Simulation summary

| Crystal | Space group | Case | experiment | Method | Remark | Result |
|---|---|---|---|---|---|---|
| SnPtS$_2$TeSe | C2/m | -2.4% axial strain in the [010] direction | - | r²SCAN+D3(BJ) | - | calculated direct gap E$_g$,dir 1.121 eV |
| BaPtZn$_2$Si | I4mm | - | - | DFT-PBEsol | - | elastic stiffness coefficient c$_{33}$ 127.8 GPa; elastic stiffness coefficient c$_{44}$ 38.97 GPa; Poisson's ratio (Voigt–Reuss–Hill average) 0.330; v$_L$ (polycrystal) 3.845 km/s; v$_t$ (polycrystal) 1.938 km/s; Debye temperature derived from elastic moduli 238.4 K |
| CdHgS$_2$ | R3m | - | - | DFT-r2SCAN | - | calculated E$_g$ 0.44 eV |
| Li$_2$CdSnTeSe$_3$ | Cm | - | - | mBJ | doubtful | directionally averaged hole effective mass (harmonic mean) 0.643 m_0 |
| NbNi$_4$ | I4/m | - | - | rev-vdW-DF2 | - | calculated E$_g$ 0.00 eV |
| AgCr2BiF8 | I422 | - | - | DFT-PBEsol | without LO-TO splitting | highest optical phonon frequency at Γ 476 1/cm |
| HfIr$_3$ | Pm$\bar{3}$m | under 2 GPa pressure | HfIr3 (Pm-3m) at ambient pressure: volume = 15.13 Å³/atom (diffraction) | DFT (LDA) | - | atomic volume 14.8 Å3/atom |
| CrB-type zirconium monosilicide | - | -1.2% axial strain in the [010] direction | - | DFT-r2SCAN | - | minimum optical phonon frequency ω$_{min}$ at the Γ point (imaginary modes negative) 159.4 1/cm |
| Cs6AgAu3I2 | I4mm | - | - | DFT-PBEsol | - | CBM effective mass 0.33 m_0 |
| Ni2PdO4 | Cmmm | - | - | HISS | - | atomic volume 10.5 Å3/atom |
| Mg5SSeTe3 | R3m | - | - | DFT-PBEsol | - | minimum optical phonon frequency ω$_{min}$ at the Γ point (imaginary modes negative) 26.38 1/cm |
| In$_3$GaPSb$_3$ | Pm | - | - | CAM-B3LYP | - | calculated direct gap E$_g$,dir 2.239 eV |
| Mn3ZnC | Pm-3m | -1.2% biaxial strain in the (110) plane | unstrained Mn3ZnC (cubic, Pm-3m): ordered moment = 1.6 μB (for Mn, ferromagnetic cubic phase, between 233 K and 380 K) | DFT-HSE06 | - | electronic DOS in a window of about ±0.2 eV centered on the Fermi energy 0.113 states/eV per atom; spin polarization near E$_F$ 30.86 %; highest spin moment of any atom 3.650 μ_B; total energy per atom referenced to zero strain 3.302 meV/atom; average in-plane stress (σ$_{xx}$ + σ$_{yy}$)/2 (tensile > 0) -3.394 GPa |
| Rb$_2$CdF$_6$ | Fm$\bar{3}$m | - | - | DFT-PBEsol | - | E$_{form}$ -1.91 eV per atom |
| TiV$_3$ | Fm$\bar{3}$m | - | - | DFT-PBEsol | - | electronic DOS in a window of about ±0.2 eV centered on the Fermi energy 1.928 states/eV per atom; ⟨v$_F$⟩ 3.325 10⁵ m/s; ħω_p (directional average) 7.218 eV; direction-averaged resistivity scaling figure of merit (ρ$_{0λ}$) 3.667 10⁻¹⁶ Ω m² |
| AlB$_3$N$_4$ | P$\bar{4}$m2 | +1.5% axial strain in the [110] direction | - | DFT-r2SCAN | - | minimum optical phonon frequency ω$_{min}$ at the Γ point (imaginary modes negative) 293.1 1/cm; mean phonon thermal conductivity κ$_{ph}$ at a temperature of 300 K 215.4 W/(m·K); lattice thermal conductivity perpendicular to the c axis at 300 K 252.4 W/(m·K); κ$_{ph}$ ∥ c at 300 K 141.4 W/(m·K); lattice thermal conductivity (κ$_{xx}$ + κ$_{yy}$ + κ$_{zz}$)/3 at 300 K with one isotope per element 241.7 W/(m·K) |